Relaxed structures from a DFT study of interstitial Co in Nb2O5 (C2/c)

They can include metastable forms and reference structures, such as a clean host or a free molecule. Learned potentials proposed many of the starting structures, and made any amorphous part.

A periodic cell (CoNb20O50, charge +2, net moment 1 μB), relaxed in DD-RSH-CAM with forces of up to 0.13 eV/Å left:
71
Lattice="6.3972 -7.3394 0.0298 -7.8231 -2.4465 5.3619 -4.9713 -7.3394 -5.4214" pbc="T T T"
Nb -0.762 -13.496 -4.067
Nb -3.532 -11.016 -4.079
O -5.333 -6.75 -4.063
Nb -3.513 -6.276 -4.007
O -1.752 -14.997 -3.391
O -1.73 -10.098 -3.413
O 2.128 -11.878 -2.878
O -4.21 -9.512 -2.844
O -0.775 -12.468 -2.623
O -7.176 -10.042 -2.645
O -0.77 -7.578 -2.639
O -3.255 -11.909 -2.068
O -3.265 -6.975 -2.068
O 3.148 -9.439 -1.969
Nb -4.147 -13.451 -1.418
Nb -1.445 -10.971 -1.381
Nb -7.842 -8.569 -1.429
Nb -4.249 -8.529 -1.374
O -6.059 -7.944 -1.392
Nb -1.432 -6.048 -1.402
Nb 2.162 -10.942 -1.31
O 0.354 -10.373 -1.333
Nb 2.148 -6.083 -1.294
O 0.36 -5.459 -1.343
O -6.054 -12.906 -1.228
O -8.843 -11.908 -0.76
O -2.504 -14.361 -0.721
O -2.463 -9.451 -0.724
O 3.955 -6.999 -0.665
O -2.459 -4.552 -0.72
O -4.94 -10.017 -0.151
O -4.931 -5.153 -0.171
O 1.474 -7.594 -0.107
O 1.473 -2.711 -0.129
O -4.974 -14.916 -0.043
O -7.883 -9.549 0.047
O -7.868 -14.386 0.076
O -1.549 -11.977 0.072
O -1.485 -7.069 0.051
O -1.469 -2.179 0.111
O -10.359 -10.143 0.605
O -3.967 -7.652 0.635
O -3.962 -2.778 0.641
Co -6.075 -13.465 0.743
O -4.05 -12.548 0.71
O 2.443 -5.215 0.677
O -6.732 -11.7 1.33
Nb -8.548 -11.043 1.285
O -0.364 -9.195 1.308
Nb 1.437 -8.61 1.347
Nb -2.138 -8.542 1.272
O -6.788 -6.735 1.284
Nb -8.585 -6.138 1.301
Nb -4.984 -6.143 1.29
O -0.363 -4.299 1.347
Nb -2.152 -3.7 1.306
Nb -4.878 -10.887 1.376
O -3.166 -10.082 1.987
O -9.576 -7.668 1.976
O -3.159 -5.217 1.988
O -5.647 -4.65 2.528
O -5.681 -9.51 2.571
O 0.721 -7.08 2.552
O -2.172 -7.566 2.742
O -8.606 -5.136 2.752
O -4.685 -2.124 3.33
O -4.66 -7.021 3.354
Nb -2.947 -6.09 3.941
Nb -2.87 -10.977 4.04
O -1.069 -10.381 4.03
Nb -5.674 -3.654 3.985

A periodic cell (CoNb20O50, charge +7, net moment 8 μB), relaxed in HSE06:
71
Lattice="6.3972 -7.3394 0.0298 -7.8231 -2.4465 5.3619 -4.9713 -7.3394 -5.4214" pbc="T T T"
O -5.302 -6.764 -4.139
Nb -0.801 -13.56 -4.009
Nb -3.426 -10.994 -4.034
Nb -3.502 -6.527 -3.814
O -1.721 -10.123 -3.411
O -1.759 -15.024 -3.333
O 2.193 -11.912 -2.951
O -4.201 -9.45 -2.91
O -0.725 -12.5 -2.582
O -7.264 -10.044 -2.58
O -0.802 -7.542 -2.621
O -3.204 -11.88 -2.086
O 3.164 -9.428 -1.96
O -3.285 -6.994 -1.975
Nb -4.095 -13.388 -1.446
O 0.422 -10.368 -1.379
Nb -7.739 -8.54 -1.379
Nb -1.399 -10.98 -1.345
Nb -4.235 -8.667 -1.302
O -6.01 -7.883 -1.34
Nb -1.415 -6.032 -1.329
Nb 2.141 -6.022 -1.3
O 0.363 -5.392 -1.336
O -6.05 -12.925 -1.188
Nb 2.199 -10.816 -1.069
O -2.579 -14.39 -0.712
O -8.804 -11.971 -0.74
O -2.444 -9.466 -0.72
O 3.992 -6.955 -0.676
O -2.423 -4.504 -0.636
O -4.976 -10.115 -0.188
O 1.467 -7.556 -0.156
O -4.95 -5.197 -0.243
O 1.408 -2.841 -0.229
O -5.001 -14.973 -0.052
O -1.599 -11.995 0.109
O -7.857 -9.552 0.106
O -1.443 -7.039 0.136
O -7.696 -14.307 0.213
O -1.42 -2.12 0.164
O -10.372 -10.243 0.571
Co -6.073 -13.471 0.686
O -4.176 -12.645 0.682
O -3.948 -7.698 0.675
O 2.541 -5.207 0.679
O -3.988 -2.758 0.655
O -6.856 -6.823 1.25
Nb -5.077 -6.21 1.206
Nb -8.498 -11.006 1.294
O -0.367 -9.255 1.257
Nb -2.133 -8.526 1.311
Nb 1.349 -8.52 1.324
Nb -8.629 -6.138 1.318
Nb -1.969 -3.602 1.272
O -6.711 -11.783 1.369
Nb -4.893 -10.84 1.449
O -0.289 -4.326 1.486
O -3.066 -5.216 1.945
O -3.159 -10.131 2.003
O -9.769 -7.664 1.99
O -5.721 -9.474 2.537
O 0.685 -7.103 2.549
O -5.593 -4.686 2.465
O -8.607 -5.158 2.78
O -2.126 -7.656 2.864
O -4.621 -6.991 3.332
O -4.662 -2.163 3.334
Nb -2.958 -5.954 3.646
Nb -2.85 -10.903 4.025
O -1.039 -10.334 3.993
Nb -5.772 -3.858 4.03

A periodic cell (CoNb20O50, charge +7, net moment 4 μB), relaxed in HSE06 with forces of up to 0.11 eV/Å left:
71
Lattice="6.3972 -7.3394 0.0298 -7.8231 -2.4465 5.3619 -4.9713 -7.3394 -5.4214" pbc="T T T"
O -5.293 -6.792 -4.105
Nb -0.778 -13.552 -4.006
Nb -3.427 -10.996 -4.038
Nb -3.495 -6.507 -3.814
O -1.721 -10.126 -3.407
O -1.755 -15.008 -3.334
O 2.111 -11.831 -3.055
O -4.195 -9.454 -2.905
O -0.725 -12.501 -2.57
O -7.276 -10.038 -2.598
O -0.782 -7.563 -2.634
O -3.212 -11.885 -2.093
O 3.154 -9.432 -1.963
O -3.291 -6.98 -1.983
Nb -4.106 -13.391 -1.451
O 0.404 -10.365 -1.355
Nb -7.746 -8.545 -1.378
Nb -1.416 -10.988 -1.34
Nb -4.239 -8.664 -1.303
O -6.016 -7.89 -1.338
Nb -1.408 -6.039 -1.342
Nb 2.153 -6.02 -1.3
O 0.371 -5.396 -1.332
O -6.043 -12.893 -1.137
Nb 2.182 -10.821 -1.089
O -2.608 -14.41 -0.701
O -8.816 -11.967 -0.732
O -2.447 -9.469 -0.718
O 4.002 -6.949 -0.677
O -2.431 -4.514 -0.649
O -4.972 -10.107 -0.18
O 1.475 -7.544 -0.15
O -4.95 -5.2 -0.244
O 1.402 -2.83 -0.225
O -5.111 -14.896 -0.025
O -1.645 -12.014 0.108
O -7.839 -9.572 0.099
O -1.45 -7.047 0.122
O -1.425 -2.122 0.151
O -7.562 -14.272 0.267
O -10.363 -10.222 0.569
O -3.992 -2.756 0.636
Co -5.973 -13.504 0.652
O -4.235 -12.673 0.692
O -3.948 -7.691 0.677
O 2.575 -5.189 0.672
Nb -5.062 -6.202 1.215
O -6.69 -11.87 1.334
Nb -8.475 -11.038 1.288
O -0.365 -9.245 1.261
Nb -2.136 -8.529 1.315
Nb 1.357 -8.519 1.321
O -6.84 -6.829 1.259
Nb -8.617 -6.168 1.329
Nb -1.978 -3.603 1.258
Nb -4.922 -10.848 1.451
O -0.292 -4.319 1.481
O -3.175 -10.136 1.995
O -9.751 -7.668 1.99
O -3.053 -5.218 1.974
O -5.739 -9.485 2.54
O 0.676 -7.099 2.544
O -5.591 -4.682 2.473
O -8.611 -5.16 2.772
O -2.125 -7.65 2.861
O -4.66 -2.157 3.33
O -4.606 -6.989 3.351
Nb -2.94 -5.95 3.681
Nb -2.852 -10.904 4.014
O -1.043 -10.332 3.99
Nb -5.772 -3.849 4.034

A periodic cell (CoNb20O50, charge +6, net moment 7 μB), relaxed in HSE06:
71
Lattice="6.3972 -7.3394 0.0298 -7.8231 -2.4465 5.3619 -4.9713 -7.3394 -5.4214" pbc="T T T"
O 1.09 -14.091 -4.119
Nb -3.447 -10.944 -4.105
Nb -0.809 -13.547 -4.015
Nb -3.506 -6.507 -3.823
O -1.709 -10.109 -3.414
O -1.761 -15.019 -3.345
O 2.164 -11.895 -2.968
O -4.21 -9.449 -2.909
O -0.731 -12.49 -2.591
O -7.138 -10.054 -2.604
O -0.798 -7.538 -2.62
O -3.209 -11.858 -2.09
O 3.139 -9.431 -1.974
O -3.303 -6.99 -1.987
Nb -4.107 -13.363 -1.476
Nb -1.435 -10.958 -1.351
O 0.403 -10.365 -1.379
Nb -7.836 -8.591 -1.425
O -6.071 -7.907 -1.373
Nb -4.309 -8.638 -1.318
Nb 2.129 -6.072 -1.258
Nb -1.421 -6.02 -1.347
O 0.363 -5.398 -1.324
O -6.067 -12.917 -1.205
Nb 2.183 -10.801 -1.073
O -8.797 -11.948 -0.757
O -2.604 -14.368 -0.725
O -2.458 -9.455 -0.726
O 4.002 -6.959 -0.684
O -2.444 -4.515 -0.679
O -4.982 -10.103 -0.185
O -4.974 -5.2 -0.242
O 1.473 -2.737 -0.217
O -5.014 -14.96 -0.07
O 1.492 -7.574 -0.108
O -1.613 -11.986 0.103
O -7.888 -9.556 0.083
O -1.458 -7.036 0.12
O -1.422 -2.13 0.137
O -7.7 -14.301 0.204
Co -6.082 -13.452 0.649
O -10.367 -10.218 0.582
O -4.196 -12.635 0.68
O -3.974 -7.693 0.665
O 2.552 -5.194 0.66
O -3.982 -2.772 0.653
O -6.875 -6.831 1.241
Nb -5.105 -6.197 1.214
Nb -8.514 -11.016 1.302
O -0.38 -9.259 1.268
Nb -2.152 -8.511 1.282
Nb -8.641 -6.138 1.291
Nb -1.97 -3.607 1.267
O -6.721 -11.772 1.357
Nb 1.34 -8.556 1.403
O -0.278 -4.338 1.409
Nb -4.897 -10.832 1.452
O -3.078 -5.218 1.938
O -3.166 -10.124 1.994
O -9.764 -7.665 1.979
O -5.732 -9.481 2.545
O 0.663 -7.037 2.498
O -5.61 -4.683 2.459
O -2.137 -7.651 2.84
O -8.628 -5.155 2.755
O -4.632 -7.002 3.341
O -4.691 -2.121 3.308
Nb -3.004 -5.965 3.639
Nb -5.664 -3.671 3.932
Nb -2.821 -10.906 4.013
O -1.039 -10.335 3.988

A periodic cell (CoNb20O50, charge +6, net moment 3 μB), relaxed in HSE06 with forces of up to 0.41 eV/Å left:
71
Lattice="6.3972 -7.3394 0.0298 -7.8231 -2.4465 5.3619 -4.9713 -7.3394 -5.4214" pbc="T T T"
Nb -3.448 -10.943 -4.107
O -5.302 -6.778 -4.125
Nb -0.789 -13.539 -4.013
Nb -3.505 -6.495 -3.822
O -1.709 -10.11 -3.41
O -1.759 -15.005 -3.344
O 2.1 -11.827 -3.06
O -4.207 -9.45 -2.905
O -0.732 -12.491 -2.582
O -7.142 -10.044 -2.619
O -0.78 -7.555 -2.635
O -3.217 -11.859 -2.098
O 3.132 -9.435 -1.977
O -3.309 -6.981 -1.992
Nb -4.123 -13.363 -1.481
O 0.389 -10.363 -1.36
Nb -7.844 -8.589 -1.422
O -6.078 -7.911 -1.367
Nb -1.416 -6.029 -1.357
Nb -1.447 -10.963 -1.349
Nb -4.314 -8.637 -1.316
Nb 2.143 -6.066 -1.262
O 0.37 -5.405 -1.322
O -6.06 -12.89 -1.143
Nb 2.172 -10.809 -1.092
O -2.633 -14.381 -0.717
O -8.809 -11.944 -0.75
O -2.464 -9.459 -0.724
O 4.011 -6.95 -0.687
O -2.45 -4.525 -0.694
O -4.984 -10.097 -0.178
O -4.972 -5.203 -0.241
O 1.467 -2.727 -0.214
O 1.501 -7.563 -0.103
O -5.113 -14.894 -0.048
O -1.653 -12 0.102
O -7.874 -9.571 0.076
O -1.464 -7.043 0.11
O -1.428 -2.131 0.124
O -7.567 -14.263 0.258
Co -5.98 -13.49 0.637
O -10.36 -10.203 0.583
O -3.986 -2.771 0.637
O -4.25 -12.661 0.683
O -3.975 -7.688 0.666
O 2.586 -5.176 0.653
O -6.863 -6.836 1.247
Nb -5.093 -6.191 1.224
O -6.703 -11.864 1.318
Nb -8.491 -11.044 1.292
O -0.38 -9.249 1.27
Nb -2.156 -8.514 1.287
Nb -8.633 -6.165 1.296
Nb -1.977 -3.604 1.26
Nb 1.345 -8.552 1.398
O -0.279 -4.332 1.404
Nb -4.928 -10.845 1.452
O -3.185 -10.132 1.983
O -9.757 -7.668 1.976
O -3.06 -5.216 1.968
O -5.75 -9.495 2.549
O 0.654 -7.032 2.492
O -5.605 -4.679 2.464
O -8.633 -5.158 2.745
O -2.137 -7.648 2.839
O -4.693 -2.116 3.307
O -4.616 -6.998 3.357
Nb -2.978 -5.957 3.676
Nb -5.666 -3.664 3.936
Nb -2.824 -10.907 4.003
O -1.043 -10.334 3.981

A periodic cell (CoNb20O50, charge +5, net moment 6 μB), relaxed in HSE06 with forces of up to 0.16 eV/Å left:
71
Lattice="6.3972 -7.3394 0.0298 -7.8231 -2.4465 5.3619 -4.9713 -7.3394 -5.4214" pbc="T T T"
O 1.1 -14.082 -4.126
Nb -3.498 -10.973 -4.091
Nb -0.81 -13.544 -4.012
Nb -3.504 -6.453 -3.802
O -1.761 -15.032 -3.366
O -1.709 -10.113 -3.402
O 2.083 -11.861 -2.954
O -4.209 -9.462 -2.891
O -0.759 -12.504 -2.578
O -7.153 -10.055 -2.623
O -0.779 -7.566 -2.593
O -3.242 -11.862 -2.096
O 3.14 -9.422 -1.965
O -3.304 -6.975 -1.986
Nb -4.145 -13.384 -1.495
Nb -1.443 -10.955 -1.352
Nb -7.865 -8.583 -1.406
O -6.084 -7.914 -1.39
Nb -1.382 -6.005 -1.365
Nb 2.16 -10.901 -1.262
O 0.368 -10.34 -1.324
Nb -4.314 -8.619 -1.316
Nb 2.166 -6.068 -1.278
O 0.387 -5.383 -1.313
O -6.073 -12.924 -1.187
O -2.608 -14.375 -0.716
O -8.793 -11.944 -0.744
O -2.472 -9.449 -0.714
O 3.997 -6.951 -0.687
O -2.445 -4.523 -0.727
O -4.997 -10.089 -0.193
O -4.963 -5.182 -0.22
O 1.479 -2.717 -0.184
O -4.998 -14.946 -0.073
O 1.494 -7.574 -0.116
O -1.616 -11.993 0.094
O -7.887 -9.558 0.084
O -1.457 -7.032 0.111
O -1.413 -2.113 0.13
O -7.706 -14.308 0.203
O -10.373 -10.189 0.614
O -3.957 -2.79 0.613
O -4.181 -12.619 0.699
O -3.983 -7.682 0.658
O 2.55 -5.193 0.674
Co -6.058 -13.503 0.785
O -6.852 -6.817 1.244
Nb -5.081 -6.186 1.234
Nb -2.05 -3.587 1.244
Nb -8.525 -11.036 1.321
O -0.37 -9.253 1.28
Nb 1.401 -8.625 1.338
Nb -2.12 -8.5 1.268
Nb -8.634 -6.153 1.296
O -6.721 -11.758 1.352
Nb -4.88 -10.845 1.426
O -0.32 -4.321 1.364
O -3.093 -5.219 1.944
O -3.17 -10.114 1.978
O -9.654 -7.706 1.97
O -5.722 -9.48 2.545
O 0.692 -7.06 2.498
O -5.62 -4.674 2.487
O -2.142 -7.64 2.83
O -8.625 -5.153 2.757
O -4.682 -2.129 3.319
O -4.619 -6.994 3.35
Nb -2.963 -5.945 3.667
Nb -2.833 -10.917 4.003
O -1.047 -10.328 3.981
Nb -5.678 -3.662 3.956

A periodic cell (CoNb20O50, charge +4, net moment 3 μB), relaxed in HSE06 with forces of up to 0.20 eV/Å left:
71
Lattice="6.3972 -7.3394 0.0298 -7.8231 -2.4465 5.3619 -4.9713 -7.3394 -5.4214" pbc="T T T"
Nb -3.525 -11.012 -4.099
O -5.316 -6.785 -4.085
Nb -0.78 -13.496 -4.047
Nb -3.528 -6.344 -3.917
O -1.747 -14.998 -3.38
O -1.733 -10.098 -3.431
O 2.045 -11.813 -3.013
O -4.22 -9.483 -2.883
O -0.766 -12.475 -2.588
O -7.163 -10.051 -2.625
O -0.756 -7.596 -2.636
O -3.243 -11.876 -2.074
O -3.285 -6.937 -2.06
O 3.151 -9.431 -1.953
Nb -4.103 -13.429 -1.44
Nb -1.44 -10.96 -1.367
Nb -7.813 -8.574 -1.42
Nb -4.261 -8.568 -1.365
O -6.055 -7.899 -1.383
Nb -1.416 -6.003 -1.406
Nb 2.149 -10.901 -1.315
O 0.37 -10.312 -1.35
Nb 2.096 -6.184 -1.254
O 0.364 -5.404 -1.342
O -6.054 -12.897 -1.094
O -8.858 -11.906 -0.768
O -2.534 -14.368 -0.713
O -2.467 -9.432 -0.736
O 3.972 -6.981 -0.67
O -2.458 -4.537 -0.728
O -4.969 -10.045 -0.191
O -4.949 -5.168 -0.241
O 1.45 -2.713 -0.166
O 1.456 -7.607 -0.108
O -5.057 -14.813 -0.003
O -7.779 -14.315 0.146
O -1.553 -11.964 0.095
O -7.842 -9.574 0.064
O -1.454 -7.05 0.066
O -1.44 -2.171 0.148
O -10.351 -10.135 0.608
O -3.961 -7.657 0.65
O -3.974 -2.8 0.62
Co -6.067 -13.486 0.653
O -4.064 -12.555 0.718
O 2.479 -5.215 0.67
Nb -5.015 -6.143 1.237
O -6.674 -11.878 1.291
Nb -8.538 -11.051 1.279
O -0.353 -9.25 1.302
Nb -2.11 -8.485 1.26
O -6.799 -6.779 1.26
Nb -8.585 -6.14 1.317
Nb -2.123 -3.709 1.312
Nb -4.805 -10.846 1.383
Nb 1.421 -8.663 1.389
O -0.351 -4.345 1.384
O -3.15 -10.081 1.974
O -9.599 -7.675 1.987
O -3.141 -5.238 2.006
O -5.743 -9.548 2.547
O 0.695 -7.064 2.531
O -5.654 -4.647 2.485
O -2.132 -7.576 2.783
O -8.591 -5.135 2.778
O -4.688 -2.105 3.314
O -4.674 -7.032 3.373
Nb -3.091 -6.127 3.889
O -1.054 -10.323 4.035
Nb -5.686 -3.657 3.962
Nb -2.837 -10.965 4.07

A periodic cell (CoNb20O50, charge +4, net moment 1 μB), relaxed in HSE06 with forces of up to 0.11 eV/Å left:
71
Lattice="6.3972 -7.3394 0.0298 -7.8231 -2.4465 5.3619 -4.9713 -7.3394 -5.4214" pbc="T T T"
Nb -3.524 -10.997 -4.092
O -5.322 -6.807 -4.062
Nb -0.764 -13.507 -4.027
Nb -3.529 -6.33 -3.962
O -1.741 -14.995 -3.379
O -1.737 -10.106 -3.412
O 2.076 -11.793 -3.031
O -4.224 -9.487 -2.879
O -0.762 -12.492 -2.565
O -7.153 -10.046 -2.636
O -0.746 -7.597 -2.635
O -3.252 -11.893 -2.083
O -3.284 -6.935 -2.071
O 3.123 -9.413 -1.948
Nb -4.119 -13.456 -1.463
Nb -1.465 -10.971 -1.365
Nb -7.814 -8.581 -1.42
Nb -4.256 -8.545 -1.373
O -6.056 -7.899 -1.375
Nb -1.42 -6.022 -1.407
Nb 2.147 -10.913 -1.336
O 0.353 -10.351 -1.329
O 0.365 -5.401 -1.319
Nb 2.11 -6.137 -1.235
O -6.037 -12.874 -1.126
O -8.854 -11.912 -0.77
O -2.538 -14.371 -0.712
O -2.471 -9.435 -0.739
O 3.99 -6.96 -0.668
O -2.463 -4.548 -0.735
O -4.965 -10.028 -0.179
O -4.948 -5.174 -0.229
O 1.455 -2.707 -0.163
O 1.48 -7.591 -0.107
O -5.066 -14.864 -0.046
O -1.655 -11.978 0.104
O -7.848 -9.572 0.062
O -1.464 -7.064 0.066
O -1.445 -2.171 0.129
O -7.629 -14.229 0.215
Co -5.998 -13.462 0.645
O -10.353 -10.14 0.597
O -3.969 -2.803 0.618
O -4.267 -12.639 0.736
O -3.958 -7.654 0.656
O 2.53 -5.185 0.667
O -6.702 -11.842 1.291
Nb -8.53 -11.065 1.284
O -0.351 -9.259 1.29
Nb -2.11 -8.506 1.264
O -6.787 -6.782 1.29
Nb -8.565 -6.178 1.315
Nb -4.992 -6.137 1.254
Nb -2.117 -3.701 1.299
Nb -4.883 -10.809 1.406
Nb 1.427 -8.667 1.369
O -0.347 -4.342 1.366
O -3.175 -10.101 1.967
O -9.584 -7.692 1.98
O -3.125 -5.236 2.021
O -5.757 -9.498 2.549
O 0.688 -7.073 2.5
O -5.649 -4.652 2.493
O -2.13 -7.589 2.783
O -8.627 -5.141 2.752
O -4.685 -2.107 3.307
O -4.63 -7.024 3.41
Nb -3.028 -6.097 3.897
O -1.062 -10.333 4.018
Nb -5.685 -3.649 3.963
Nb -2.849 -10.96 4.051

A periodic cell (CoNb20O50, charge +3, net moment 4 μB), relaxed in HSE06 with forces of up to 0.10 eV/Å left:
71
Lattice="6.3972 -7.3394 0.0298 -7.8231 -2.4465 5.3619 -4.9713 -7.3394 -5.4214" pbc="T T T"
Nb -0.763 -13.503 -4.051
Nb -3.535 -11.016 -4.089
O -5.324 -6.788 -4.059
Nb -3.514 -6.307 -3.984
O -1.745 -15.006 -3.384
O -1.728 -10.104 -3.414
O 2.089 -11.863 -2.905
O -4.221 -9.493 -2.879
O -0.767 -12.478 -2.592
O -7.154 -10.056 -2.615
O -0.751 -7.59 -2.621
O -3.259 -11.893 -2.075
O -3.263 -6.953 -2.062
O 3.144 -9.421 -1.952
Nb -4.15 -13.436 -1.441
Nb -1.443 -10.962 -1.372
Nb -7.835 -8.564 -1.413
Nb -4.261 -8.531 -1.382
O -6.061 -7.899 -1.389
Nb -1.428 -6.016 -1.406
O -6.067 -12.89 -1.264
Nb 2.16 -10.92 -1.31
O 0.351 -10.334 -1.322
Nb 2.127 -6.106 -1.278
O 0.362 -5.411 -1.341
O -8.841 -11.907 -0.773
O -2.525 -14.36 -0.708
O -2.464 -9.436 -0.739
O 3.977 -6.981 -0.669
O -2.461 -4.539 -0.721
O -4.96 -10.026 -0.188
O -4.957 -5.171 -0.203
O 1.464 -2.717 -0.157
O 1.473 -7.601 -0.118
O -5.028 -14.88 -0.03
O -7.777 -14.334 0.14
O -1.588 -11.974 0.096
O -7.853 -9.554 0.072
O -1.457 -7.052 0.067
O -1.442 -2.172 0.144
O -10.35 -10.153 0.605
O -3.962 -7.662 0.637
O -3.956 -2.797 0.648
Co -6.109 -13.456 0.712
O -4.152 -12.575 0.716
O 2.475 -5.215 0.673
O -6.711 -11.788 1.314
Nb -8.551 -11.042 1.292
O -0.35 -9.25 1.303
Nb -2.101 -8.514 1.252
O -6.798 -6.784 1.291
Nb -8.569 -6.151 1.303
Nb -4.99 -6.151 1.266
Nb -2.135 -3.701 1.319
Nb -4.828 -10.832 1.381
Nb 1.437 -8.632 1.358
O -0.355 -4.343 1.354
O -3.149 -10.095 1.968
O -9.586 -7.683 1.979
O -3.16 -5.237 1.983
O 0.706 -7.082 2.53
O -5.662 -4.651 2.498
O -5.729 -9.517 2.553
O -2.152 -7.594 2.764
O -8.609 -5.138 2.762
O -4.677 -2.114 3.33
O -4.648 -7.029 3.372
Nb -2.984 -6.086 3.901
O -1.06 -10.337 4.033
Nb -5.681 -3.653 3.966
Nb -2.851 -10.972 4.061

A periodic cell (CoNb20O50, charge +1, net moment 2 μB), relaxed in HSE06 with forces of up to 0.15 eV/Å left:
71
Lattice="6.3972 -7.3394 0.0298 -7.8231 -2.4465 5.3619 -4.9713 -7.3394 -5.4214" pbc="T T T"
Nb -0.733 -13.496 -4.066
Nb -3.517 -11.03 -4.082
O -5.32 -6.789 -4.067
Nb -3.519 -6.218 -4.029
O -1.716 -15.01 -3.403
O -1.734 -10.119 -3.402
O -4.216 -9.526 -2.855
O 2.159 -11.935 -2.834
O -0.736 -12.485 -2.595
O -7.127 -10.053 -2.627
O -0.761 -7.585 -2.593
O -3.224 -11.907 -2.056
O 3.169 -9.45 -1.986
O -3.243 -7.001 -2.044
Nb -4.148 -13.439 -1.412
O -6.019 -12.81 -1.379
Nb -1.417 -10.981 -1.366
Nb -7.812 -8.557 -1.415
Nb -4.226 -8.546 -1.367
O -6.024 -7.916 -1.372
Nb -1.425 -6.076 -1.369
Nb 2.174 -10.955 -1.302
O 0.376 -10.341 -1.328
Nb 2.164 -6.079 -1.321
O 0.37 -5.445 -1.345
O -8.832 -11.9 -0.757
O -2.446 -14.361 -0.731
O -2.438 -9.46 -0.714
O 3.983 -6.987 -0.671
O -2.436 -4.557 -0.706
O -4.933 -10.084 -0.169
O -4.922 -5.174 -0.162
O -4.95 -14.972 -0.141
O 1.487 -7.608 -0.129
O 1.473 -2.717 -0.144
O -7.784 -14.362 0.121
O -1.479 -11.982 0.101
O -7.866 -9.531 0.072
O -1.456 -7.078 0.102
O -1.442 -2.181 0.111
O -10.365 -10.141 0.616
Co -5.95 -13.338 0.69
O -3.955 -12.623 0.671
O -3.942 -7.693 0.658
O 2.476 -5.219 0.68
O -3.936 -2.796 0.655
Nb -8.588 -11.031 1.298
O -0.343 -9.24 1.319
Nb -2.14 -8.596 1.316
Nb 1.447 -8.611 1.346
O -6.745 -6.802 1.291
Nb -8.55 -6.166 1.309
Nb -4.961 -6.173 1.309
O -0.34 -4.343 1.338
Nb -2.132 -3.717 1.317
O -6.796 -11.665 1.367
Nb -4.926 -10.985 1.359
O -3.144 -10.128 1.989
O -9.563 -7.682 1.965
O -3.137 -5.235 1.993
O -5.655 -9.508 2.549
O 0.757 -7.093 2.541
O -5.645 -4.649 2.519
O -2.152 -7.608 2.796
O -8.557 -5.164 2.773
O -4.655 -2.125 3.334
O -4.638 -7.006 3.363
Nb -2.849 -10.971 4.029
O -1.054 -10.347 4.024
Nb -2.882 -6.072 3.973
Nb -5.658 -3.644 3.985

A periodic cell (CoNb20O50, charge +7, net moment 2 μB), relaxed in DD-RSH-CAM with forces of up to 0.16 eV/Å left:
71
Lattice="6.3972 -7.3394 0.0298 -7.8231 -2.4465 5.3619 -4.9713 -7.3394 -5.4214" pbc="T T T"
O -5.293 -6.756 -4.062
Nb -0.771 -13.576 -3.993
Nb -3.427 -11.036 -3.999
Nb -3.481 -6.416 -3.95
O -1.724 -10.135 -3.399
O -1.757 -15.02 -3.331
O 2.11 -11.786 -3.028
O -4.177 -9.506 -2.869
O -0.78 -7.575 -2.654
O -0.744 -12.503 -2.585
O -7.261 -10.051 -2.628
O -3.216 -11.939 -2.079
O -3.275 -6.96 -2.078
O 3.137 -9.426 -1.947
Nb -4.048 -13.49 -1.4
Nb -7.709 -8.603 -1.397
Nb -4.192 -8.596 -1.354
O -5.995 -7.928 -1.36
Nb -1.438 -6.032 -1.381
Nb -1.438 -11.011 -1.341
O 0.388 -10.404 -1.343
Nb 2.129 -6.03 -1.26
O 0.355 -5.429 -1.329
O -6.032 -12.935 -1.12
Nb 2.172 -10.791 -1.067
O -2.528 -14.432 -0.703
O -8.825 -11.987 -0.734
O -2.448 -9.482 -0.72
O 4 -6.961 -0.656
O -2.445 -4.514 -0.641
O -4.945 -5.187 -0.235
O 1.417 -2.85 -0.18
O -4.941 -10.027 -0.148
O 1.472 -7.543 -0.13
O -5.036 -14.867 -0.031
O -1.677 -12.029 0.102
O -7.834 -9.6 0.077
O -1.497 -7.069 0.061
O -1.447 -2.132 0.14
O -7.627 -14.264 0.269
O -10.366 -10.201 0.545
Co -5.964 -13.43 0.642
O -4.01 -2.744 0.646
O -4.27 -12.631 0.701
O -3.947 -7.658 0.657
O 2.557 -5.211 0.688
Nb -5.037 -6.18 1.206
Nb -1.967 -3.608 1.236
O -6.7 -11.809 1.313
Nb -8.5 -11.043 1.288
O -0.37 -9.207 1.264
Nb -2.132 -8.516 1.289
Nb 1.356 -8.513 1.336
O -6.815 -6.805 1.284
Nb -8.573 -6.178 1.342
Nb -4.923 -10.769 1.441
O -0.294 -4.317 1.464
O -3.183 -10.105 2.011
O -9.69 -7.658 2.018
O -3.075 -5.213 1.979
O -5.593 -4.704 2.502
O -5.733 -9.46 2.573
O 0.687 -7.128 2.571
O -2.129 -7.615 2.814
O -8.625 -5.145 2.756
O -4.684 -2.179 3.332
O -4.602 -7 3.377
Nb -2.989 -5.977 3.663
Nb -2.869 -10.912 4.009
O -1.06 -10.384 4.014
Nb -5.794 -3.898 4.061
